* tetragonal TiMnN (I-4m2, no. 119): MACE-MPA-0 (machine-learned potential) (remark: without LO-TO splitting) top optical phonon 538 cm⁻¹
* cubic aluminum nitride (F-43m, no. 216): LDA (remark: without LO-TO splitting) top optical phonon 666 cm⁻¹ [experiment: AlN (F-43m): highest zone-centre phonon = 646 cm⁻¹ (film, infrared spectroscopic ellipsometry)]
* Cd2SeTe (R3m), on the lattice of Hg2SeTe: PBE (remark: without LO-TO splitting) top optical phonon 158 cm⁻¹
* cubic SrWO3: PBEsol (remark: without LO-TO splitting) top optical phonon 676 cm⁻¹
* B1 lithium hydride: LDA (remark: without LO-TO splitting) top optical phonon 666 cm⁻¹ [experiment: highest zone-centre phonon = 590.4 cm⁻¹ (zone-centre TO phonon)]
* NaZnAs (P4/nmm), +0.75% biaxial strain in the (001) plane: r2SCAN (remark: without LO-TO splitting) top optical phonon 225 cm⁻¹
* SrIn (Pm-3m): r2SCAN (remark: without LO-TO splitting) top optical phonon 111 cm⁻¹
* InTe (P-6m2), +0.75% biaxial strain in the (0001) plane: PET-OMat-S+D3(BJ) (machine-learned potential) (remark: without LO-TO splitting) top optical phonon 199 cm⁻¹